Computed values

compound & space group & system & lab value & theory & remark & result \\
\hline
trigonal Mg₂SiO₄ & P3̄m1, No. 164 & - & Mg2SiO4 (Pnma): optical gap = 8.4 eV (optical absorption and reflectivity) & DSH & - & calculated maximum bandgap in the neighbourhood of the Fermi energy 8.969 eV; calculated highest occupied to lowest unoccupied eigenvalue gap 8.969 eV \\
hexagonal BaTiO₃ & P6₃/mmc, No. 194 & - & BaTiO3 (perovskite): band gap = 3.2 eV (approximate, undoped) & DD-PBE0 & - & calculated maximum bandgap in the neighbourhood of the Fermi energy 3.428 eV; calculated highest occupied to lowest unoccupied eigenvalue gap 3.428 eV \\
monoclinic ordered Sr₀.₅Ca₀.₅UO₄ & P2/m, No. 10 & - & - & B3PW91 & - & calculated maximum bandgap in the neighbourhood of the Fermi energy 3.926 eV; calculated highest occupied to lowest unoccupied eigenvalue gap 3.926 eV \\
1T-TiS₂ & - & Ti-site Sn (SnTi), 1 in 9 & undoped TiS2 (P-3m1): band gap = 0.2 eV (approximate, degenerate semiconductor) & HSE06+D3(BJ) & - & calculated maximum bandgap in the neighbourhood of the Fermi energy 0.517 eV; calculated highest occupied to lowest unoccupied eigenvalue gap 0.517 eV \\
4H-SnS₂ & P6₃mc, No. 186 & Sn-site Se (SeSn), 12.5% Se & undoped SnS2 (4-layer polytype, P63mc): band gap = 2.22 eV (optical absorption) & MS-PBEl & - & calculated maximum bandgap in the neighbourhood of the Fermi energy 1.366 eV; calculated highest occupied to lowest unoccupied eigenvalue gap 1.366 eV \\
rhombohedral Na₄AgI₅ & R3̄m, No. 166 & neutral Na vacancy (VNa) (site 2 of 2), 30-atom cell & - & r2SCAN & - & calculated maximum bandgap in the neighbourhood of the Fermi energy 3.321 eV; calculated highest occupied to lowest unoccupied eigenvalue gap 0.000 eV \\
monoclinic ordered Ga₀.₆Al₀.₄P₀.₄As₀.₆ & Cm, No. 8 & - & - & PBEsol & - & calculated maximum bandgap in the neighbourhood of the Fermi energy 1.336 eV; calculated highest occupied to lowest unoccupied eigenvalue gap 1.336 eV \\
orthorhombic SrLuCuSe₃ & Cmcm, No. 63 & Se-site S (SSe) (5-fold site), 1 in 18 & - & AM05 & - & calculated maximum bandgap in the neighbourhood of the Fermi energy 1.085 eV; calculated highest occupied to lowest unoccupied eigenvalue gap 1.085 eV \\
triclinic CdGe₂O₅ & P1̄, No. 2 & - & - & GW (G₀W₀@r²SCAN) & - & calculated maximum bandgap in the neighbourhood of the Fermi energy 3.810 eV; calculated highest occupied to lowest unoccupied eigenvalue gap 3.810 eV \\
rhombohedral ordered In₀.₅Ga₀.₅Se₀.₅Te₀.₅ & R3m, No. 160 & - & - & MS0 & - & calculated maximum bandgap in the neighbourhood of the Fermi energy 0.304 eV; calculated highest occupied to lowest unoccupied eigenvalue gap 0.304 eV \\
rhombohedral InBiSe₂ & R3m, No. 160 & - & - & HSE06 & - & calculated maximum bandgap in the neighbourhood of the Fermi energy 0.844 eV; calculated highest occupied to lowest unoccupied eigenvalue gap 0.844 eV \\
orthorhombic Ba₃Ti₂PbO₉ & Amm2, No. 38 & neutral Ti vacancy (VTi), 30-atom cell & - & DD-RSH-CAM & doubtful & calculated maximum bandgap in the neighbourhood of the Fermi energy 1.500 eV \\
AlGeTe₃ & - & neutral Ge vacancy (VGe) in a sheet, 40-atom cell & - & HSE06 & - & calculated maximum bandgap in the neighbourhood of the Fermi energy 0.836 eV; maximum spin magnetic moment on a single atom 0.134 μB \\
Pb7S3Se2Te2 & P1 & As substituting for Se (site 2 of 2), 1 in 4 & - & HSE06 & - & calculated maximum bandgap in the neighbourhood of the Fermi energy 0.547 eV; calculated highest occupied to lowest unoccupied eigenvalue gap 0.000 eV \\
monoclinic Ag₄CdGe₂S₇ & Cc, No. 9 & Ge-site B (BGe) (site 2 of 2), 1 in 4 & - & HSE06 & - & calculated maximum bandgap in the neighbourhood of the Fermi energy 1.993 eV; calculated highest occupied to lowest unoccupied eigenvalue gap 0.000 eV \\
monoclinic Na₂PdO₃ & C2/m, No. 12 & - & - & HSE06 & - & calculated maximum bandgap in the neighbourhood of the Fermi energy 2.746 eV; calculated highest occupied to lowest unoccupied eigenvalue gap 2.746 eV \\
tetragonal NaGaGeO₄ & I4̄, No. 82 & - & - & B3PW91 & - & calculated maximum bandgap in the neighbourhood of the Fermi energy 5.508 eV; calculated highest occupied to lowest unoccupied eigenvalue gap 5.508 eV \\
CdZn4S4Se & I-4m2 & P substituting for Se, 1 in 5 & - & PBEsol & - & calculated maximum bandgap in the neighbourhood of the Fermi energy 1.401 eV; calculated highest occupied to lowest unoccupied eigenvalue gap 0.000 eV \\
trigonal HfSn₂Pt₂S₁₀ & P3m1, No. 156 & neutral interstitial Cu atom (Cuᵢ), 45-atom cell & - & DD-r²SCANH & - & calculated maximum bandgap in the neighbourhood of the Fermi energy 0.461 eV; calculated highest occupied to lowest unoccupied eigenvalue gap 0.000 eV \\
monoclinic PbCd₂ZnSe₄ & Cm, No. 8 & Zn-site Li (LiZn), 1 in 4 & - & HISS & doubtful: the k-mesh, or the interpolation on it, may be too coarse & calculated maximum bandgap in the neighbourhood of the Fermi energy 0.973 eV \\
wolframite-type ScTaO₄ & P2/c, No. 13 & - & - & rev-vdW-DF2 & - & calculated maximum bandgap in the neighbourhood of the Fermi energy 4.154 eV; calculated highest occupied to lowest unoccupied eigenvalue gap 4.154 eV \\
orthorhombic ZnCrAlS₄ & Imma, No. 74 & Al-site Ga (GaAl), 1 in 4 & - & HSE06 & - & calculated maximum bandgap in the neighbourhood of the Fermi energy 2.211 eV; calculated highest occupied to lowest unoccupied eigenvalue gap 2.211 eV; net spin magnetic moment per cell 12 μB; maximum spin magnetic moment on a single atom 2.950 μB \\
cubic ordered Sn₀.₅Ge₂Si₀.₅N₄ & F4̄3m, No. 216 & neutral N vacancy (VN) (next to 3 Ge and 1 Si), 28-atom cell & - & HSE06 & - & calculated maximum bandgap in the neighbourhood of the Fermi energy 0.326 eV; calculated highest occupied to lowest unoccupied eigenvalue gap 0.000 eV \\
rhombohedral Na₂AgSbBr₆ & R3, No. 146 & neutral Ag on the Na site (AgNa) (site 2 of 2), 40-atom cell & - & DD-RSH-CAM & - & calculated maximum bandgap in the neighbourhood of the Fermi energy 3.706 eV; calculated highest occupied to lowest unoccupied eigenvalue gap 3.706 eV \\